Calculated properties

compound	symmetry	system	observed	theory	remark	result
lithium indate (LiInO₂)	R3m, no. 160	-	-	r²SCAN	-	D_calc 5.553 g/cm³; average nearest-neighbor distance 2.193 Å; cell length a 3.157 Å; unit-cell edge length c 15.98 Å; mean distance between the lithium site and the 6 closest atoms 2.331 Å
RbKTl₂BrCl₃	Pm, no. 6	-	-	HSE	-	calculated band gap 4.49 eV
HfPd2Ag	I4/mmm	-	-	PET-OMat-S (machine-learned potential)	-	isotropic shear modulus μ (Hill approximation) 64.71 GPa; VRH-averaged elastic modulus E 170.7 GPa; second-order elastic constant C11 203.5 GPa; second-order elastic constant C12 125.9 GPa; second-order elastic constant C13 133.1 GPa; second-order elastic constant C33 225.6 GPa
In₂Ga₂PSbAs₂	Pm, no. 6	-	-	r²SCAN	doubtful: the gap is so narrow that the bands may be inverted	average electron effective mass 0.03 mₑ
NiAlAs	F4̄3m, no. 216	-	-	LDA	-	second-order elastic constant C44 56.88 GPa; ν (Hill average) 0.352; polycrystalline P-wave velocity 5.654 km s⁻¹; transverse elastic wave velocity in the polycrystal 2.702 km s⁻¹; Debye temperature derived from elastic moduli 372.8 K
Au₃Zn	P4/mmm, no. 123	-	Au3Zn (Cmce): volume = 16.26 Å³/atom (diffraction)	HSE12	-	volume per atom 16.7 Å^3/atom
LiFe₂Si	Fm3̄m, no. 225	-	-	mBEEF	-	calculated band gap 0.00 eV
ZnY₂GeO₆	R3̄, no. 148	-	-	RS-DDH	-	calculated band gap 6.05 eV
GaClBrI	P2₁/m, no. 11	-	-	LDA	-	average electron effective mass 0.42 mₑ
YScAsTe	R3m, no. 160	-	-	HISS	-	calculated band gap 0.00 eV
4H-germanium	-	-2.4% [112̄0] uniaxial strain	-	r²SCAN	-	calculated band gap 0.21 eV
AgIn3As2S2	P-4m2	-	-	GGA-PBEsol	without LO-TO splitting	maximum zone-center phonon frequency (no LO-TO splitting) 282 cm^-1
MgSiO3 post-perovskite	Cmcm	-	MgSiO3 (Pbca): volume = 10.39 Å³/atom (diffraction)	TM	-	volume per atom 8.2 Å^3/atom
Ti₂Ru₂C₃	C2/m, no. 12	-	-	MACE-MPA-0 (machine-learned potential)	without LO-TO splitting	maximum zone-center phonon frequency (no LO-TO splitting) 595 cm^-1
In₄Al₄SbAs₇	R3m, no. 160	-	-	PET-MAD-S 1.6 (machine-learned potential)	-	ΔH_f -0.43 eV per atom
HgBe₅S₃Se₃	P3m1, no. 156	-	-	GGA-PBEsol	-	bulk modulus B_0 79 GPa
PdCuSc₂	Fm3̄m, no. 225	-	-	PET-OMAD-S (machine-learned potential)	-	isotropic shear modulus μ (Hill approximation) 40.41 GPa; VRH-averaged elastic modulus E 107.3 GPa; second-order elastic constant C11 139.8 GPa; second-order elastic constant C12 85.36 GPa; second-order elastic constant C44 52.68 GPa; ν (Hill average) 0.327
VIrO₄	Cmmm, no. 65	-	-	PBEsol+SOC	-	N(E) within ~0.4 eV of E_F 0.546 states/eV per atom; largest local magnetic moment (spin contribution) 0.767 μ_B; highest atom-resolved orbital moment m_L in absolute value 0.041 μ_B
AcCuSO₆	P312, no. 149	-	-	SevenNet-l3i5+D3(BJ) (machine-learned potential)	without LO-TO splitting	maximum zone-center phonon frequency (no LO-TO splitting) 700 cm^-1
Hf₂AlB₆	P6/mmm, no. 191	-	-	MACE-MPA-0 (machine-learned potential)	-	min. optical phonon freq. at Γ (imag. as negative) 102.7 cm^-1
In₅Sb₃Se₃	Pmm2, no. 25	-	-	GAM	-	min. optical phonon freq. at Γ (imag. as negative) 30.30 cm^-1
LiTlS	P3m1, no. 156	-	-	r2SCAN+D4	-	volume per atom 23.8 Å^3/atom
AlBrI2	Cm	-	-	PET-OMAD-S+D3(BJ) (machine-learned potential)	-	min. optical phonon freq. at Γ (imag. as negative) 34.30 cm^-1
CsRbTlInTe₂	Pm, no. 6	-	-	PET-OMat-S (machine-learned potential)	-	isotropic shear modulus μ (Hill approximation) 3.37 GPa; VRH-averaged elastic modulus E 9.06 GPa; ω_max(Γ) of the simulation cell 113.5 cm^-1; Cs₂TlInTe₂–Rb₂TlInTe₂ mixing energy (Pm endmembers as reference) -0.352 meV atom⁻¹; ν (Hill average) 0.345; polycrystalline P-wave velocity 1.726 km s⁻¹
PdPbF₆	R3̄, no. 148	-	-	r²SCAN	-	min. optical phonon freq. at Γ (imag. as negative) 86.95 cm^-1; direction-averaged optical dielectric constant 3.507; long-wavelength index of refraction (isotropic average) 1.873
Ba2CdBi2	Cmc21	-	-	PET-OMat-S (machine-learned potential)	-	isotropic shear modulus μ (Hill approximation) 13.40 GPa; VRH-averaged elastic modulus E 34.07 GPa; ν (Hill average) 0.271; polycrystalline P-wave velocity 2.570 km s⁻¹; transverse elastic wave velocity in the polycrystal 1.440 km s⁻¹; Debye temperature derived from elastic moduli 137.9 K
BaSrCu₂	P4/mmm, no. 123	lattice parameters set to BaSrZn₂ values	-	LDA	-	calculated band gap 0.00 eV
MgGa	Cmmm, no. 65	-	-	r²SCAN	-	D_calc 4.212 g/cm³; average nearest-neighbor distance 2.760 Å; cell length a 6.276 Å; lattice constant b 7.678 Å; unit-cell edge length c 3.077 Å; mean distance between the gallium site and the 11 closest atoms 2.936 Å
Zr2AgZn	Pmm2	-	-	LDA	-	N(E) within ~0.2 eV of E_F 0.802 states/eV per atom; average v_F 3.457 10⁵ m/s
MgZn₃O₄	P4̄m2, no. 115	+3% biaxial strain parallel to (001)	-	PET-OMat-S (machine-learned potential)	-	Tr(κ_L)/3 at room temperature 24.95 W m⁻¹ K⁻¹; κ_ph(300 K) perpendicular to the c axis 26.22 W m⁻¹ K⁻¹; lattice thermal conductivity κ_L along c at room temperature 22.41 W m⁻¹ K⁻¹; directionally averaged lattice thermal conductivity at room temperature without isotope scattering 26.37 W m⁻¹ K⁻¹
SbAsO₄	I4₁/a, no. 88	-	-	GGA-PBEsol	-	min. optical phonon freq. at Γ (imag. as negative) -51.05 cm^-1; direction-averaged optical dielectric constant 6.305; long-wavelength index of refraction (isotropic average) 2.511; optical anisotropy Δn (n_e − n_o) -0.048
Ga₂AsN	P4̄m2, no. 115	-	-	LAK	doubtful: it includes the strain energy of another functional's geometry	GaAs–GaN mixing energy (F4̄3m endmembers as reference) 361.8 meV atom⁻¹